- FeB-type HfSi (space group Pnma): r2SCAN+rVV10 volume per atom 16.8 Å^3/atom [lab value: volume = 16.97 Å³/atom (diffraction)]